First-principles data

formula	space group	case	observed	functional	remark	result
FeCo$_3$Pd$_2$	P3m1, no. 156	-	-	r2SCAN meta-GGA	-	magnetization M 1.56 Bohr magnetons per atom
Ga$_4$NP$_3$	P3m1, no. 156	(11-20) facet, 5.5 Å film	-	HSE06 hybrid DFT	-	CBM depth below vacuum 4.02 eV
FeCo5	P4/mmm	(110) surface, 6.9 Å film	-	TM	-	DOS near E$_F$ (about ±0.2 eV) 0.916 states/eV per atom; spin polarisation of the electronic states near the Fermi level -65.18 %; largest local magnetic moment (spin contribution) 2.917 μB
GeS$_2$ (germanium disulfide)	P4$_2$/nmc, no. 137	vanadium substituting for germanium, 1 in 8	undoped GeS2 (phase not stated): band gap 3.4 eV	mTASK	-	computed width of the largest electronic gap close to E$_F$ 1.030 eV; computed energy separation between the highest filled and lowest empty states 1.030 eV
Mn5Si3-type Y$_5$Si$_3$	-	-	-	HSE06 hybrid DFT	-	DOS near E$_F$ (about ±0.4 eV) 0.428 states/eV per atom
PtGe$_2$ (platinum digermanide)	Pnnm, no. 58	(110) facet, 4.2 Å film	-	r2SCAN meta-GGA	-	γ$_{surf}$ 1.03 J/m²
LaInZnTe3	P21/m	-	-	vdW-DF2	-	computed E$_g$ (direct) 0.771 eV
Nb$_4$SnSe$_8$	F-43m, no. 216	(001) facet, 10.5 Å film	-	PET-OMAD-S (machine-learned potential)	-	γ$_{surf}$ 0.33 J/m²
tetragonal lead titanate	-	carbon substituting for oxygen (1-fold site), 1 in 18	-	r²SCAN+rVV10	-	substitution energy E$_{sub}$ 8.13 eV
Zr2N	P-3m1	(10-10) surface, 5.6 Å film	-	HSE06 hybrid DFT	-	DOS near E$_F$ (about ±0.2 eV) 0.921 states/eV per atom
A15 Nb$_3$Ga	-	-	-	HISS	-	DOS near E$_F$ (about ±0.4 eV) 0.971 states/eV per atom
NbGa5Se9	P1	far pair	-	SCAN+rVV10	-	net μ$_{spin}$ per cell 4 μB; largest local magnetic moment (spin contribution) 1.345 μB
Ca$_2$TiVO$_6$	C2/m, no. 12	-	-	PBEsol+DMFT	-	largest screened d-shell local moment in the paramagnetic phase 0.893 μB; largest instantaneous d-shell moment m$_{inst}$ 1.550 μB
CaZn3Ga	I4mm	(100) surface, 6.3 Å film	-	r²SCAN+rVV10	doubtful: it includes the strain energy of another functional's geometry	γ$_{surf}$ 1.20 J/m²
ScZrRuIr	F-43m, no. 216	-	-	r2SCAN meta-GGA	-	ΔH$_f$ -0.94 eV atom⁻¹
Mn6Co5Pt	Immm	-	-	SevenNet-0 (machine-learned potential)	-	min. optical phonon freq. at Γ (imag. as negative) 53.09 1/cm
Co$_4$Pd$_3$Pt$_2$Ni$_4$	Cm, no. 8	-	-	PET-OMat-S (machine-learned potential)	-	V/N 12.8 Å^3/atom
scheelite-type calcium molybdate	-	palladium substituting for calcium, 1 in 4	-	DFT (PBEsol)	-	substitution energy E$_{sub}$ 8.50 eV
NbW	-	film, in (111) orientation,, about 7 Å thick, with V for the outermost Nb	-	DFT (PBEsol)	-	mean nearest-neighbour distance 2.564 Å; height difference Δz between the highest and lowest atoms 5.815 Å; distance from a substituted site to the nearest host atom in the film 2.454 Å
ordered Sc$_2$Si$_{1.5}$Ge$_{0.5}$O$_7$	P1, no. 1	-	-	DFT (PBEsol)	-	V/N 11.6 Å^3/atom
TiNbMo5	Fmm2	(010) surface, 11.2 Å film	-	DFT (PBEsol)	-	work function φ 4.62 eV
Mg2C	Fm-3m	-	bulk modulus 87 GPa (cubic)	AFQMC	-	bulk elastic modulus 96 GPa
Ba$_3$HfSn$_2$O$_9$	P-3m1, no. 164	bismuth substituting for tin, 25% Bi	-	TASK	doubtful	net μ$_{spin}$ per cell 0.441 μB; largest local magnetic moment (spin contribution) 0.093 μB
VMoNbS$_6$	-	neutral sulfur-site vacancy (next to 2 Mo and 1 V) in a sheet, 27-atom cell	-	r2SCAN meta-GGA	-	height difference Δz between the highest and lowest atoms 3.200 Å; average outward relaxation of the first-neighbor shell around the defect 0.208 Å; maximum host-atom displacement 0.545 Å
TiFe$_2$Ga	Fm-3m, no. 225	neutral gallium on the titanium site, 32-atom cell	-	r2SCAN meta-GGA	doubtful: the cell may not be fully relaxed	net μ$_{spin}$ per cell 23.33 μB; largest local magnetic moment (spin contribution) 2.149 μB
YSc$_4$	I4/m, no. 87	(110) facet, 5.2 Å film	-	r2SCAN meta-GGA	-	work function φ 2.89 eV
ordered Cd$_{0.25}$Zn$_{0.75}$Se$_{0.5}$Te$_{0.5}$	R3m, no. 160	neutral selenium-site vacancy (next to 4 Zn), 32-atom cell, from the pure elements	-	DFT (PBEsol)	-	ΔE$_f$ 3.28 eV
MgSc$_3$Pt$_2$	Pmc2$_1$, no. 26	-	-	HSE03	-	DOS near E$_F$ (about ±0.4 eV) 0.703 states/eV per atom
BaAgP	P6$_3$/mmc, no. 194	-	volume 25.76 Å³/atom (diffraction)	SevenNet-l3i5 (machine-learned potential)	-	V/N 26.8 Å^3/atom
ScBi2S4Br	C2/m	I substituting for Br, 1 in 6	-	HSE12s	doubtful: the step to a band edge, which was taken from another method's bands, may not hold here	computed width of the largest electronic gap close to E$_F$ 2.791 eV; computed energy separation between the highest filled and lowest empty states 2.791 eV
CaCoGa$_4$	P2$_1$/m, no. 11	aluminum substituting for cobalt, 1 in 4	-	HSE06 hybrid DFT	-	DOS near E$_F$ (about ±0.4 eV) 0.313 states/eV per atom
Fe$_2$Ir$_3$	R-3m, no. 166	(10-11) facet, 9.2 Å film	-	r2SCAN meta-GGA	-	mean nearest-neighbour distance 2.538 Å; z$_{max}$ − z$_{min}$ of the slab's atomic positions 8.430 Å; smallest interatomic separation 2.470 Å